r²SCAN predicts that Ta3MnPt12 (space group Im-3m) has a calculated band gap of 0.00 eV.
GGA-PBEsol gives the (100) face of orthorhombic RhYO3 (space group Pnma) a surface energy of 1.73 J/m².
r²SCAN gives CaAs2P (space group P-1) a shear modulus of 30 GPa and a Young's modulus of 74 GPa.
r²SCAN predicts that ScO (space group Pmmn) has a calculated band gap of 0.00 eV.
r²SCAN gives orthorhombic Cu2SiTeS2 (space group Imm2) a density of 4.77 g/cm³ and a cohesive energy of 3.83 eV/atom.
the study of a defect (r2SCAN, against HSE06's band edges) predicts that a F_i center in triclinic InZn3AgS5 (space group P1) has a defect's formation energy in mid-gap, under the growth that favours it of 0.76 eV and an interstitial's formation energy in mid-gap, from its element of -2.29 eV.
HSE gives chalcopyrite BeGeAs2 a net magnetic moment of 0.00 μB per atom.
r²SCAN predicts that cubic V2HfO7 (space group Pa-3) has a volume of 17.5 Å³ per atom. As measured, V2HfO7 (Pa-3) has a volume of 16.77 Å³/atom (diffraction).
r²SCAN predicts that Co6Nb7 μ phase has a largest atomic moment of 1.16 μB, a magnetisation of 0.00 T, a size of the spin polarisation at Fermi level of 0.00 % and a lead of parallel spins over the best other order of -15 meV per magnetic atom.
r2SCAN+rVV10 gives CuInSiTe4 (space group I-4) a volume of 31.0 Å³ per atom.
HSE06+D3 predicts that orthorhombic InCdAgS3 (space group C222_1) has a volume of 24.0 Å³ per atom.
HSE gives B2 BaS a calculated band gap of 2.43 eV. Measurements on BaS (Fm-3m) find a band gap of 3.78 eV.